DFT results

Boltzmann equation in r²SCAN run on Ca3P4Zn2 in C2/m, #12 finished: ratio of coherence conductivity κc to total lattice thermal conductivity κL at 300 K (BTE with the r2SCAN functional) = 5.00 %, average relative linewidth ⟨Γ/ω⟩ at 300 K from the r2SCAN phonon Boltzmann equation = 1.90 %
r²SCAN run on AgAl3 in Pmmn, #59 finished: degree of current spin polarization (negative when minority-spin dominated) = 0.00 %, smallest principal value of the plasma frequency tensor = 6.47 eV, free-carrier plasma frequency along the direction where it is highest = 9.38 eV, ρ0λ = 9.8 10⁻¹⁶ Ω m², product of bulk resistivity and mean free path along the most favourable axis = 7.4 10⁻¹⁶ Ω m², ρ × λ (worst-case axis) = 13.9 10⁻¹⁶ Ω m²
r²SCAN run on Sc5OsZn4 in R-3m finished: compression modulus = 96 GPa
HSE06 with independent particles run on wurtzite TeZn finished: independent-particle optical dielectric constant from the HSE06 band structure = 6.90, linear absorption coefficient at a wavelength of 248 nm from HSE06 hybrid-functional bands = 120.09 per μm [lab value: TeZn (F-43m): electronic permittivity = 7.28]